{"compound": "RhPS", "space_group": "P2_13", "method": "DFT (r2SCAN)", "atomic volume [A^3/atom]": 15.1}
{"compound": "ZnScLa2", "space_group": "P4mm", "method": "PET-OMat-S (machine-learned potential)", "lowest zone-center optical phonon frequency (negative if imaginary) [cm-1]": 62.96}
{"compound": "chalcopyrite copper gallium selenide", "measured": "formation enthalpy = -316.6 kJ/mol", "method": "DFT (PBEsol)", "E_f [eV/atom]": -0.46}
{"compound": "RuInKH6", "space_group": "P312", "method": "MACE-MPA-0 (machine-learned potential)", "elastic stiffness constant C11 [GPa]": 114.8, "elastic stiffness constant C12 [GPa]": 66.57, "elastic stiffness constant C13 [GPa]": 15.34, "elastic stiffness constant C33 [GPa]": 44.83, "elastic stiffness constant C44 [GPa]": -1.61}
{"compound": "MgHg2Se3", "space_group": "Cmc21", "method": "PET-OMAD-S (machine-learned potential)", "E_f [eV/atom]": -0.53}
{"compound": "TlNi2Fe2", "space_group": "R-3m", "method": "PBEsol+SOC", "density of electronic states g(E) within roughly 0.2 eV on either side of the Fermi level [states/eV per atom]": 1.041, "maximum local spin moment [μB]": 2.732, "largest absolute orbital contribution to an atom's magnetic moment [μB]": 0.060}
{"compound": "CN2OS2", "space_group": "P2_12_12_1", "system": "external pressure of 2 GPa", "method": "rVV10", "atomic volume [A^3/atom]": 15.4}
{"compound": "Nb3WSn2", "space_group": "Amm2", "method": "hybrid DFT (HSE06)", "theoretical band gap E_g [eV]": 0.00}
{"compound": "CsRbH2I4", "space_group": "I422", "method": "LAK", "atomic volume [A^3/atom]": 40.2}
{"compound": "NaCaCoH6", "space_group": "F-43m", "method": "RPA@r²SCAN", "E_f [eV/atom]": -0.41}
{"compound": "ZnS", "space_group": "P63mc", "measured": "volume = 19.78 Å³/atom (16-layer polytype, diffraction)", "method": "r²SCAN+D3(BJ)", "atomic volume [A^3/atom]": 19.3}
{"compound": "WVC", "space_group": "P31m", "method": "DFT (PBEsol)", "electrical resistivity at 300 K [uOhm cm]": 32.4}